compound  symmetry  method  volume per atom [Å³/atom]  measured
Y2Pb5Sn  Pmmm  DFT-r2SCAN  28.4  -
Ni1 P3 Si2  #36  DFT-r2SCAN  17.2  -
In1 K1 S2  #140  HSE06+D3  23.8  In1 K1 S2 (C2/c): volume = 27.91 Å³/atom (diffraction)
Ga2 Pd1 Th1  #63  DFT-r2SCAN  19.6  -
rock-salt SnS  #225  vdW-DF-cx  23.9  volume = 24.39 Å³/atom (diffraction)
Cs6Na2Pb  Fm-3m  r2SCAN+rVV10  81.7  -
Al2 Mg1 Te4  #121  r2SCAN+rVV10  31.9  -
B2 Be2 Ti1  #164  DFT-r2SCAN  9.5  -
Cu1 In3 Pt1 Sn1  #160  r2SCAN+rVV10  21.1  -
antiperovskite Fe3SnN  Pm-3m  DFT-r2SCAN  12.0  -
C1 F2 Na1 Sc2  #164  DFT-r2SCAN  12.9  -
C4 N3 Rb1  #2  DFT-r2SCAN  19.3  -
F6 H1 N1  #121  r2SCAN+rVV10  12.9  -
Se1 Sn3 Ti5  #193  DFT-r2SCAN  18.4  -
B2 Nb1 Rh2  #44  DFT-r2SCAN  11.3  -
NaIn(OH)4  P1  DFT-PBEsol  9.5  -
ordered Sr0.5Ca0.5PbS2  #129  DFT-r2SCAN  26.1  -
NaLiTe  P-6m2  r2SCAN+rVV10  26.7  NaLiTe (Pnma): volume = 25.07 Å³/atom (diffraction)
MgBe2AlN3  P63mc  DFT-r2SCAN  8.4  -
Ag1 C1 F1 Hg1 O3  #174  DFT-r2SCAN  14.1  -
Cu3 Li1 Te2  #166  DFT-r2SCAN  18.6  -
Ni2 Sc1 Si2  #139  DFT-r2SCAN  13.7  -
Ge1 O1 Rb2 S2  #12  r2SCAN+rVV10  27.2  -
As2 Cu3 K1 Li2  #166  r2SCAN+rVV10  19.1  -
Nb1 O5 V1  #9  DFT-r2SCAN  14.4  -
O6 Po1 Ti2  #162  DFT-r2SCAN  11.9  -
Au1 Ba1 F1 S1  #67  r2SCAN+rVV10  21.8  -
Cl1 I2 Ir1  #12  r2SCAN+rVV10  30.6  -
Al2 B1 Pt5  #121  DFT-r2SCAN  14.3  -
KNa2Bi3  Pmmm  r2SCAN+rVV10  30.3  -
Ca1 Mg1 N4 Zr2  #10  DFT-r2SCAN  12.5  -
B1 F4 Rb1  #63  r2SCAN+rVV10  17.3  B1 F4 Rb1 (Pnma): volume = 15.61 Å³/atom (diffraction)